DFT results

compound	space group	case	theory	result	experiment
BaNCSCl(010) surface	P21/m, no. 11	slab thickness = 11.4 Å	optB86b-vdW	E_vac − E_CBM 1.8 eV	-
rock-salt TiN	Fm-3m, no. 225	-	DFT (PBEsol)	mean density of states in a window of roughly ±0.4 eV centred on E_F 0.398 states/eV per atom	-
Al2In2PAs2Sb	Pmm2, no. 25	-	DFT (PBE)	average electron effective mass 0.05 mₑ	-
CsFe2As2(101) surface	I4/mmm, no. 139	slab thickness = 7.2 Å	MACE-MPA-0 (machine-learned potential)	surface energy per unit area 0.5 J/m²	-
NbSi3C4(11-20) surface	R3m, no. 160	slab thickness = 7.8 Å	r²SCAN+rVV10	mean density of states in a window of roughly ±0.2 eV centred on E_F 0.171 states/eV per atom	-
t-Te	-	-	PBE+D3(BJ)	lattice constant a 4.298 Å; c-axis lattice parameter 5.955 Å	a = 4.457, c = 5.929 Å (hexagonal (A8), 293 K)
ordered PbS0.5Se0.5	P3m1, no. 156	-	PET-MAD-S 1.6 (machine-learned potential)	G_H 21.47 GPa; Hill Young's modulus E_H 47.64 GPa; C11 60.01 GPa; C12 22.02 GPa; C13 6.08 GPa; C33 22.44 GPa	-
HfZrTi2Si4Ge4	P2, no. 3	-	PET-OMat-S (machine-learned potential)	transverse elastic wave velocity in the polycrystal 3.549 km s⁻¹; Debye temperature derived from elastic moduli 460.8 K	-
wurtzite GaP(10-10) surface	-	slab thickness = 6.7 Å	HSE06@PBE	computed bandgap 2.3 eV	GaP (wurtzite, P63mc): band gap 2.13 eV (nanostructure, 4 K)
zinc-blende InP	-	-	GFN1-xTB (tight binding)	G_H 25.69 GPa; Hill Young's modulus E_H 68.45 GPa; C11 91.18 GPa; C12 56.53 GPa; C44 33.45 GPa; Poisson's ratio from the Hill-averaged bulk and shear moduli 0.332	shear modulus 36.5 GPa (zincblende, isotropic polycrystal average), Young's modulus 86 GPa, C11 102.2 GPa (zinc blende, 300 K), C12 58 GPa (cubic, single crystal, 298 K), C44 45.6 GPa (298 K), Poisson's ratio 0.36
ordered In0.5Ga0.5As(11-20) surface	P3m1, no. 156	slab thickness = 8.3 Å	DFT (PBEsol)	mean NN distance 2.481 Å; slab thickness d between the centres of the outermost atoms 6.969 Å; minimum nearest-neighbour distance 2.411 Å	-
In2Ga4P3Sb3	Pmm2, no. 25	neutral interstitial oxygen atom (O_i), supercell size: 24 atoms	r²SCAN+D4	mean density of states in a window of roughly ±0.4 eV centred on E_F 0.027 states/eV per atom	-